- α-quartz silica, +2% (0001) biaxial strain: PET-OMAD-S+D3(BJ) (machine-learned potential) volume 13 Å³/atom; vs measured: unstrained SiO2 (P3221): volume = 12.57 Å³/atom (diffraction)
- CoNi3Si8 in C2/m, -2% biaxial strain in the (100) plane: CHGNet 0.3.0 (machine-learned potential) volume 13 Å³/atom
- CdSnP2 in R3m, +0.75% uniaxial strain along [0001]: PBEsol volume 25 Å³/atom
- copper in #225: PBE+D3 volume 11 Å³/atom; vs measured: volume = 11.81 Å³/atom (diffraction)
- P2 Sc3 in #83, -1% (001) biaxial strain: SevenNet-l3i5 (machine-learned potential) volume 19 Å³/atom
- La2 Sb1 in #139: PBEsol volume 31 Å³/atom; vs measured: volume = 32.32 Å³/atom (diffraction)
- C11b Hf₂Cu, -1.2% [001] uniaxial strain: PBEsol volume 18 Å³/atom; vs measured: unstrained Hf2Cu (I4/mmm): volume = 18.64 Å³/atom (diffraction)
- ordered Ba₀.₅Sr₀.₅ZrO₃ in #225, at a pressure of 8 GPa: PBE volume 14 Å³/atom
- Co1 Ge1 in #221: SevenNet-0 (machine-learned potential) volume 12 Å³/atom
- Al1 As2 Ga5 P4 in #156, -1.6% [11-20] uniaxial strain: PET-OMat-S (machine-learned potential) volume 22 Å³/atom
- silicon diselenide in #5, +1% (001) biaxial strain: PBEsol volume 31 Å³/atom; vs measured: unstrained SiSe2 (Ibam): volume = 28.25 Å³/atom (diffraction)
- Mo1 Nb1 O8 V1 in #8, +2% [001] uniaxial strain: r2SCAN volume 14 Å³/atom
- In1 O3 Ta1 in #155: CHGNet 0.3.0 (machine-learned potential) volume 15 Å³/atom
- Co1 Fe3 Pt4 in #12, +1% [001] uniaxial strain: PET-OMat-S (machine-learned potential) volume 14 Å³/atom
- S1 Se1 W1 in #156, +2.4% (0001) biaxial strain: GFN1-xTB (tight binding) volume 19 Å³/atom
- aluminum antimonide in #205: PBE+D4 volume 26 Å³/atom; vs measured: AlSb (F-43m): volume = 28.86 Å³/atom (diffraction)